Computed values

Q: What does HSEsol give for La4InSbS9 [P41212]?
A: The volume per atom is 24.4 A^3/atom.
In experiments on La4InSbS9 (P41212), the volume is 24.90 Å³/atom (293 K, diffraction).

Q: What does r²SCAN give for cubic Nb₃Sn?
A: The volume per atom is 18.6 A^3/atom.
In experiments on Nb3Sn (Pm-3n), the volume is 18.33 Å³/atom (diffraction).

Task: estimate the B3LYP result for L12 PdCu₃.
Answer: volume per atom 13.5 A^3/atom
In experiments on it, the volume is 12.56 Å³/atom (diffraction).

Q: What does r2SCAN+rVV10 give for orthorhombic CaCl₂ [Pnnm]?
A: The volume per atom is 27.4 A^3/atom.
Experimentally, CaCl2 (Pnnm) has a volume of 28.09 Å³/atom (diffraction).

Task: estimate the revPBE+D3 result for BiPS₄ [Ibca].
Answer: volume per atom 22.4 A^3/atom
When BiPS4 (Ibca) is measured, the volume is 24.13 Å³/atom (diffraction).

Task: estimate the r2SCAN+rVV10 result for Pd₃Si [Pnma].
Answer: volume per atom 14.3 A^3/atom

Task: estimate the vdW-DF3-opt2 result for Sm₂Mn₃Sb₄S₁₂ [C2/m].
Answer: volume per atom 21.3 A^3/atom
Measurements on it find a volume of 22.05 Å³/atom (293 K, diffraction).

Q: What does PBE give for Li₂TiGeO₅ [P4/nmm]?
A: The volume per atom is 11.2 A^3/atom.

Task: estimate the PBE result for K2CrO4 [Pnma].
Answer: volume per atom 17.6 A^3/atom
In experiments on it, the volume is 16.84 Å³/atom (diffraction).

Task: estimate the optB88-vdW result for LaAgSb₂ [P4/nmm].
Answer: volume per atom 26.9 A^3/atom

Q: What does B3LYP give for Na₃WO₄Cl [P4/nmm]?
A: The volume per atom is 17.1 A^3/atom.
When Na3WO4Cl (P4/nmm) is measured, the volume is 16.83 Å³/atom (293 K, diffraction).

Task: estimate the vdW-DF-cx result for La₂Zr₂O₇ [Fd-3m].
Answer: volume per atom 14.2 A^3/atom
Experimentally, it has a volume of 14.26 Å³/atom (diffraction).

Q: What does PET-OMat (a learned potential that was trained on PBE), at its own relaxed structure and not DFT's give for α-NbO₂ [I4₁/a]?
A: The volume per atom is 12.3 A^3/atom.
In experiments on it, the volume is 11.72 Å³/atom (diffraction).

Q: What does r²SCAN give for ilmenite CoTiO₃?
A: The volume per atom is 10.2 A^3/atom.
When it is measured, the volume is 10.27 Å³/atom (diffraction).

Task: estimate the r2SCAN-L result for Ta₅Ge₃ [I4/mcm].
Answer: volume per atom 16.6 A^3/atom

Q: What does r2SCANh give for Th3P4-type La₃S₄?
A: The volume per atom is 23.9 A^3/atom.
In the lab, La3S4 (I-43d) shows a volume of 23.52 Å³/atom (diffraction).

Q: What does r²SCAN give for CrF₂ [P2₁/c]?
A: The volume per atom is 13.0 A^3/atom.
As measured, CrF2 (P21/c) has a volume of 12.96 Å³/atom (diffraction).

Task: estimate the PBE result for chalcopyrite AgAlS₂.
Answer: volume per atom 21.7 A^3/atom
Experimentally, it has a volume of 20.80 Å³/atom (diffraction).

Q: What does revPBE give for NaClO₃ [P2₁3]?
A: The volume per atom is 16.5 A^3/atom.
When it is measured, the volume is 14.12 Å³/atom (diffraction).

Task: estimate the BEEF-vdW result for Bi3O4Cl [C2/c].
Answer: volume per atom 20.3 A^3/atom
In the lab, it shows a volume of 18.66 Å³/atom (293 K, diffraction).

Q: What does PBEsol give for HoPt₃ [Pm-3m]?
A: The volume per atom is 16.6 A^3/atom.
Experimentally, it has a volume of 16.78 Å³/atom (diffraction).

Q: What does PBEsol give for Zn₄Si₂O₇(OH)₂·H₂O [Imm2]?
A: The volume per atom is 11.4 A^3/atom.
Experimentally, it has a volume of 11.46 Å³/atom (70 K, diffraction).

Task: estimate the r²SCAN result for haydeeite (Cu₃Mg(OH)₆Cl₂).
Answer: volume per atom 10.7 A^3/atom
Experiment gives Cu3Mg(OH)6Cl2 (P-3m1) a volume of 10.88 Å³/atom (293 K, diffraction).

Q: What does BEEF-vdW give for η-AuSn₄ [Ccce]?
A: The volume per atom is 27.3 A^3/atom.
Experiment gives AuSn4 (Aea2) a volume of 24.84 Å³/atom (diffraction).